First-principles data

We ran TM on the (100) Al₄CuPt surface (space group C2/m, no. 12) (20.2 Å slab) (remark: doubtful: it includes the strain energy of another functional's geometry) and found that its surface energy γ is 1.50 J/m2.
We ran MACE-MPA-0 (machine-learned potential) on NbSi₆TaW (space group Fmm2, no. 42) and found that its Hill shear modulus is 150.7 GPa, its E_Hill is 372.0 GPa, its Poisson's ratio (Hill) is 0.234, its longitudinal acoustic velocity (polycrystalline average) is 7.284 km/s, its shear sound speed (polycrystalline) is 4.290 km/s and its ΘD (elastic) is 585.7 K.
When the (110) AgScZn₂ surface (space group Fm-3m, no. 225) (13.5 Å slab) is calculated with HSE06 (remark: doubtful: it includes the strain energy of another functional's geometry), the surface energy γ is 1.20 J/m2.
When AgCuIn₂STe₃ (space group Cm, no. 8) is calculated with r2SCAN, the ΔH_mix relative to AgCuIn₂S₄ (I-42m) and AgCuIn₂Te₄ (I-42m) is 18.87 meV atom⁻¹.
As measured, PbO2 (tetragonal, P42/mnm) has a formation enthalpy of -277.4 kJ/mol (298 K). We ran SCAN on lead(IV) oxide (space group Pnma, no. 62) (remark: doubtful: it includes the strain energy of another functional's geometry) and found that its ΔEf is -0.95 eV/atom.
We ran HSE06 on the (0001) AuCo₂Sc₄ surface (space group R-3m, no. 166) (21.3 Å slab) and found that its density of states within about 0.2 eV of the Fermi energy is 0.428 states/eV per atom.
When AuI₆Tl (space group C2/m, no. 12) is calculated with r2SCAN, the volume is 42.5 Å^3/atom.
We ran LDA on IrPtSr₆ (space group P-31c, no. 163) and found that its density of states within about 0.4 eV of the Fermi energy is 0.536 states/eV per atom.
When Sb substituting for W (site 2 of 3) in TaW3N4 (space group Pmm2) (1 in 12) is calculated with HSEsol, the density of states within about 0.4 eV of the Fermi energy is 0.240 states/eV per atom.
When the (100) Co₃Ni₂O₈ surface (space group C2/m, no. 12) (13.3 Å slab) is calculated with PBEsol, the density of states within about 0.2 eV of the Fermi energy is 0.586 states/eV per atom, the spin polarization near the Fermi level is 37.86 % and the max. atomic spin moment ms is 1.078 μB.
We ran HSE06+D3(BJ) on an atomically thin sheet of NbS₄Se₂Sn₂ (space group C2/m, no. 12) (3L) and found that its density of states within about 0.2 eV of the Fermi energy is 0.167 states/eV per atom.
We ran HSE06 on Al₉Ga₁₂Ge₂P₁₉ (space group P1, no. 1) (mid pair) (remark: doubtful: it includes the strain energy of another functional's geometry) and found that its binding energy Eb of the defect pair (negative for attraction) is 0.118 eV.
We ran HSE06 on the (001) BaCa₂Sn surface (space group Cmcm, no. 63) (9.0 Å slab) and found that its work function is 2.43 eV.
When Rh₂Ti (space group Cmmm, no. 65) is calculated with rev-vdW-DF2, the density of states within about 0.2 eV of the Fermi energy is 0.699 states/eV per atom.
When the (010) uranium diarsenide surface (space group Pnma, no. 62) (3.8 Å slab) is calculated with CHGNet 0.3.0 (machine-learned potential), the surface energy γ is 0.72 J/m2.
We ran PBEsol on Ti4InGeN2 (space group P-6m2) and found that its density of states within about 0.4 eV of the Fermi energy is 0.530 states/eV per atom.
When Zr at the Lu position in B₂Co₃Lu (space group P6/mmm, no. 191) (substituted fraction x = 1/6) is calculated with HSE06, the ΔE_sub is 0.03 eV.
When Cs₄HITe (space group I4mm, no. 107) is calculated with PET-OMat-S (machine-learned potential), the ΔEf is -0.97 eV/atom.
We ran LDA on La substituting for Sr in SrPt2Si (space group P3212) (1 in 9) (remark: doubtful: it includes the strain energy of another functional's geometry) and found that its ΔE_sub is -0.50 eV.
When undoped Ba2O6ScTa (Fm-3m) is measured, the band gap is 4.66 eV (powder, diffuse reflectance). We ran HSE06 on a neutral O self-interstitial in Ba₂O₆ScTa (space group Amm2, no. 38) (periodic cell with 30 atoms) (remark: doubtful: the cells may differ in a second way, such as a distortion that only some of them made, so their differences needn't come from the stated change) and found that its calculated maximum gap around the Fermi energy is 2.615 eV and its calculated energy gap between occupied and unoccupied states is 2.615 eV.
We ran LDA on MgGaAlS3Se (space group P1) and found that its calculated band gap is 2.50 eV.
We ran PET-OMAD-S (machine-learned potential) on Rh₃VY₂ (space group R-3m, no. 166) and found that its ΔEf is -0.67 eV/atom.
We ran r2SCAN on a (001) slab of ScSe₂ (t ≈ 10 Å, outermost Se atoms replaced with S) and found that its VBM depth below vacuum is 5.77 eV.
We ran r2SCAN on W at the Hg position in stannite Cu₂HgSiTe₄ (space group I-42m, no. 121) (substituted fraction x = 1/4) (remark: doubtful: the moment doesn't fit the electron count, so bands are partly filled on this k-mesh) and found that its calculated energy gap between occupied and unoccupied states is 0.000 eV.
When B at the C position (next to 3 Nb and 2 Ta) in C₂NbTa (space group P-6m2, no. 187) (substituted fraction x = 1/16) is calculated with LDA (remark: doubtful: it includes the strain energy of another functional's geometry), the ΔE_sub is 0.56 eV.
We ran PET-OMAD-S (machine-learned potential) on In at the Sn position in Ge₉Si₂Sn (space group P-4m2, no. 115) (substituted fraction x = 1/4) and found that its ΔE_sub is 0.22 eV.
We ran HSE06 on Au at the Pt position (12-fold site) in Pt₃Ti₅ (space group P-4m2, no. 115) (substituted fraction x = 1/12) and found that its ΔE_sub is 1.55 eV.
When CsIO₆Pd (space group P312, no. 149) is calculated with PBEsol, the average electron effective mass is 1.77 m_0.
We ran r2SCAN+SOC on the (010) AsBa₂HgSb surface (space group P2₁/m, no. 11) (9.4 Å slab) (remark: doubtful: it includes the strain energy of another functional's geometry) and found that its surface energy γ is 0.59 J/m2.
We ran rev-vdW-DF2 on a (110) slab of Ir₂Ti₃W (roughly 9 Å in thickness, a {110} face of the cubic parent, outermost iridium substituted with nickel) and found that its density of states within about 0.2 eV of the Fermi energy is 0.996 states/eV per atom.
When Ag₃AuTa₆ (space group Amm2, no. 38) is calculated with r2SCAN, the shear sound speed (polycrystalline) is 2.152 km/s and the ΘD (elastic) is 276.6 K.
When the (110) AlNi₂Ti surface (space group Fm-3m, no. 225) (4.1 Å slab) is calculated with PBEsol, the work function is 4.36 eV.